DFT results

Q: What does DFT-PBEsol give for a substitutional titanium impurity at the tantalum site (Ti_Ta) in TaVC₂ (space group No. 166) (1 in 7)?
A: The unit-cell parameter a is 3.037 Å, the cell length c is 14.74 Å, the mean dopant-site bond length (CN = 6) is 2.158 Å and the volume change per atom is -0.824 %.

Task: estimate the DFT-PBEsol result for NiCu (space group No. 187).
Answer: unit-cell parameter a 2.467 Å, cell length c 4.095 Å, volumetric mass density 9.402 g/cm3, mean nearest-neighbour (NN) spacing 2.467 Å and shortest interatomic distance 2.467 Å

Q: What does DFT-PBE give for K substituting for Sr in SrAg5 (space group P6/mmm) (16.7% K)?
A: The unit-cell parameter a is 5.738 Å, the cell length c is 4.702 Å, the mean dopant-site bond length (CN = 18) is 3.591 Å and the volume change per atom is 0.091 %.

Q: What does DFT-PBEsol give for Li₂TaNbO₆ (space group No. 146)?
A: The unit-cell parameter a is 5.201 Å and the cell length c is 14.18 Å.

When MnZn3 (Pm-3m) is measured, a = 3.86 Å (diffraction).
Q: What does DFT-PBE give for L12 MnZn3 (space group Pm-3m) (remark: not the ground state)?
A: The unit-cell parameter a is 3.816 Å.

Q: What does DFT-PBEsol give for RuRh (space group No. 187)?
A: The unit-cell parameter a is 2.693 Å, the cell length c is 4.285 Å, the volumetric mass density is 12.58 g/cm3, the mean nearest-neighbour (NN) spacing is 2.647 Å and the shortest interatomic distance is 2.647 Å.

Task: estimate the DFT-PBEsol result for TiMoC (space group No. 156).
Answer: unit-cell parameter a 2.988 Å and cell length c 4.777 Å

Task: estimate the DFT-PBEsol result for MnGa₄ (space group No. 166).
Answer: unit-cell parameter a 7.831 Å and cell length c 4.791 Å